Calculated properties

DFT-PBEsol run on (101̄0) NiAs-type PtSn surface [P6₃/mmc, hexagonal], 14.3 Å thick film finished: average distance from each atom to its closest neighbor = 2.700 Å, z_max − z_min of the slab's atomic positions = 12.68 Å, shortest interatomic distance = 2.688 Å
DFT-PBE run on Al, neutral hydrogen at an interstitial site (Hᵢ), relative to the pure elements, supercell of 27 atoms finished: formation energy = 0.83 eV
DFT (LDA) run on (112̄0) rhombohedral AlGaO₃ surface [R3c, rhombohedral], 9.7 Å thick film finished: ionization energy = 7.37 eV
PBE+D3(BJ) run on SnSSe [P21/m], sheet, 2 layers finished: calculated lowest direct bandgap = 0.978 eV
LDA (VWN) run on Mg3ZnS2O2 [Cmmm] finished: hole effective mass mh* harmonically averaged over directions = 1.196 m_0
DFT-PBEsol run on PdSe [P63/mmc], (10-10) surface, 13.3 Å film finished: average DOS within approximately ±0.2 eV of the Fermi level = 0.533 states/eV per atom
PBE+D3(BJ) run on rhombohedral NbW₃S₄Te₄ [R3m, rhombohedral] finished: formation energy per atom = -0.55 eV per atom
DFT-PBEsol run on (110) monoclinic Fe₅CoNi₄ surface [P2/m, monoclinic], 6.4 Å thick film finished: surface formation energy = 2.87 J m-2
DFT-PBEsol run on rhombohedral ZnAl₃C₃ [R3m, rhombohedral] finished: formation energy per atom = 0.19 eV per atom
DFT-PBEsol run on zinc-blende GaAs [F-43m], Sb substituting for As, 1 in 16 finished: calculated largest energy gap near the Fermi level = 0.303 eV, calculated highest occupied to lowest unoccupied eigenvalue gap = 0.303 eV [experiment: undoped GaAs (zincblende, F-43m): band gap = 1.42 eV (297 K, earlier measurement quoted from literature)]
DFT-PBEsol run on rhombohedral GaScAl₂O₆ [R3, rhombohedral] finished: a-axis length = 4.979 Å, lattice constant c = 13.24 Å
DFT-PBE run on NaLi7O4 [P-43m], Co substituting for Na, 1 in 4 finished: substitution energy = 2.74 eV
PET-MAD-S 1.6 (machine-learned potential) run on orthorhombic Ga₂AlPAs₂ [Imm2, orthorhombic] finished: formation energy per atom = -0.53 eV per atom
DFT-PBE run on MoSeTe, neutral Te-on-Se antisite in a sheet, 36-atom cell (remark: doubtful) finished: electron affinity = 4.13 eV
r²SCAN+rVV10 run on monoclinic TaSnS₃Se [Pm, monoclinic], 2D sheet, 2-layer-thick film finished: average DOS within approximately ±0.2 eV of the Fermi level = 0.386 states/eV per atom
PBEsol0 run on Na3OCl [Pm-3m] finished: calculated largest energy gap near the Fermi level = 4.223 eV, calculated highest occupied to lowest unoccupied eigenvalue gap = 4.223 eV
PET-OMAD-S (machine-learned potential) run on (112̄0) rhombohedral Ga₂SbBi surface [R3m, rhombohedral], 9.0 Å thick film finished: surface formation energy = 0.42 J m-2
DFT-PBE run on (112̄0) trigonal ScGaN₂ surface [P3m1, trigonal], 5.1 Å thick film finished: surface formation energy = 1.40 J m-2
DFT (LDA) run on (001) cubic AlAs surface [Pa3̄, cubic], 7.0 Å thick film finished: ionization energy = 5.78 eV [experiment: AlAs (F-43m): ionisation energy = 6 eV]
optB88-vdW run on nickeline (NiAs) [P6₃/mmc, hexagonal] finished: calculated bandgap = 0.00 eV [experiment: band gap = 0 eV (niccolite, metallic, no gap)]
PET-OMat-S (machine-learned potential) run on orthorhombic GeSiO₄ [Pmmm, orthorhombic], neutral vacant silicon site (VSi) (site 1 of 2), relative to the pure elements, supercell of 36 atoms finished: formation energy = 13.58 eV
DFT (LDA) run on (010) orthorhombic ScZrGa₂Ge₂ surface [Amm2, orthorhombic], 9.7 Å thick film finished: work function φ = 4.30 eV
DFT-PBEsol run on Co2Ni2Si7Ge [Fmm2], Cu substituting for Si (site 1 of 5), 1 in 14 (remark: doubtful: it includes the strain energy of another functional's geometry) finished: substitution energy = 1.22 eV
GFN1-xTB (tight binding) run on trigonal TaSi₄C₅ [P3m1, trigonal], neutral interstitial silicon (Siᵢ), supercell size: 40 atoms finished: average DOS within approximately ±0.4 eV of the Fermi level = 0.284 states/eV per atom
DFT (r2SCAN) run on GaAlNP [P3m1], neutral Al-on-Ga antisite, 36-atom cell, from the pure elements (remark: doubtful: it includes the strain energy of another functional's geometry) finished: formation energy = -1.29 eV
DFT-PBEsol run on HfTi2N3 [P-3m1], neutral N vacancy (next to 3 Hf and 3 Ti), 24-atom cell finished: average DOS within approximately ±0.4 eV of the Fermi level = 0.400 states/eV per atom
MACE-MPA-0 (machine-learned potential) run on monoclinic YSc₃In₂P₃N₃ [C2/m, monoclinic] finished: formation energy per atom = -0.82 eV per atom
DFT-PBE run on rhombohedral YAlO₃ [R3̄c, rhombohedral] finished: formation energy per atom = -3.30 eV per atom [experiment: YAlO3 (perovskite, Pnma): formation enthalpy = -1813.4 kJ/mol (298 K)]
DFT-PBEsol run on Ru3Pd [Pm-3m] finished: formation energy per atom = 0.24 eV per atom
PBE+D3(BJ) run on trigonal GaAlNAs [P3m1, trigonal], neutral vacant nitrogen site (VN), relative to the pure elements, supercell of 36 atoms (remark: doubtful: it includes the strain energy of another functional's geometry) finished: formation energy = 1.40 eV
PBE+D3(BJ) run on NbW3S5Se3 [Cm] finished: volume = 18.4 Å^3/atom
AM05 run on TiO₂(B) [C2/m, monoclinic], neutral vacant titanium site (VTi) (6-fold site), supercell size: 36 atoms finished: total spin magnetic moment of the cell = 4 Bohr magnetons, highest spin moment of any atom = 0.813 Bohr magnetons